First-principles data

We ran r2SCAN+rVV10 on AsHgLaO (P4/nmm) and found that its volume per atom is 20.4 A^3/atom. We ran r2SCAN meta-GGA on Al2Ga3P3Se3 (Pm) and found that its volume per atom is 22.4 A^3/atom. When ZrZnAl2 (P4/mmm) is calculated with SCAN, the volume per atom is 16.5 A^3/atom. We ran DFT (PBEsol) on GeLi2SSe3Th (Pm) and found that its volume per atom is 22.1 A^3/atom. When ordered NaBa0.5Sr0.5Sb (P-4m2) is calculated with DFT (PBEsol), the volume per atom is 37.9 A^3/atom. When LaIn2Al (P4/mmm) is calculated with optB88-vdW, the volume per atom is 26.3 A^3/atom. We ran r2SCAN+rVV10 on Ge2As2Te5 (P-3m1) and found that its volume per atom is 27.4 A^3/atom. We ran HSEsol on NbPt4 (I4/m) and found that its volume per atom is 15.1 A^3/atom. We ran WC on RuTeTi (F-43m) and found that its volume per atom is 19.1 A^3/atom. We ran HSE06 hybrid DFT on Ag6Al (C2/m) and found that its volume per atom is 17.3 A^3/atom. Measurements on unstrained PtSn (P63/mmc) find a volume of 19.81 Å³/atom (diffraction). When niggliite (PtSn) (-0.75% biaxial strain in the (0001) plane) is calculated with revTPSS, the volume per atom is 19.7 A^3/atom. When BaYZn4 (Immm) is calculated with MACE-MPA-0 (machine-learned potential) (remark: doubtful: it relaxed to a cell whose proportions differ from the given one's by over 8%), the volume per atom is 24.2 A^3/atom. When BTe (Fmm2) is calculated with r2SCAN+D3(BJ), the volume per atom is 21.0 A^3/atom. When Al2BiGa2P2Sb (Pmm2) is calculated with PET-OMAD-S (machine-learned potential), the volume per atom is 24.8 A^3/atom. When Ba2CrO6Te (Fm-3m) is calculated with SevenNet-l3i5 (machine-learned potential), the volume per atom is 14.0 A^3/atom. When Ga7N3P4 (R3m) is calculated with r2SCAN meta-GGA, the volume per atom is 16.3 A^3/atom.